{"formula": "Ge4SSe2Te", "sg": "Pm", "xc": "PBE0@PBE", "theoretical band gap [eV]": 1.6}
{"formula": "SnTiO4", "sg": "Cmmm", "xc": "PBE", "formation energy from the elements [eV/atom]": -2.3}
{"formula": "sillimanite (Al2SiO5)", "sg": "Pnma", "xc": "SevenNet-0 (machine-learned potential)", "average volume per atom [Å³ per atom]": 11, "experiment": "volume 10.37 Å³/atom (diffraction)"}
{"formula": "RuFe2Pt", "sg": "P4/mmm", "case": "+0.5% (001) biaxial strain", "xc": "PBEsol", "a-axis lattice constant [Å]": 3.848, "lattice constant c [Å]": 3.484, "density ρ [g cm⁻³]": 13.13, "mean nearest-neighbor separation [Å]": 2.595, "shortest Fe–X distance (X in the first shell) [Å]": 2.595, "longest Fe–neighbour distance in the first coordination sphere [Å]": 2.721}
{"formula": "Sc2GaAlO6", "sg": "P-6m2", "case": "-1.2% biaxial strain in the (0001) plane", "xc": "PW91", "electron effective mass m* [m_0]": 0.56}
{"formula": "TiVCo2", "sg": "Pmm2", "xc": "r²SCAN", "average DOS within approximately ±0.2 eV of the Fermi level [states/eV per atom]": 1.148, "⟨vF⟩ [10⁵ m/s]": 2.373}
{"formula": "YCd2Ge2", "sg": "P-3m1", "xc": "r²SCAN", "theoretical band gap [eV]": 0.0}
{"formula": "CoPd3", "sg": "P4/mmm", "xc": "PBEsol", "average volume per atom [Å³ per atom]": 14}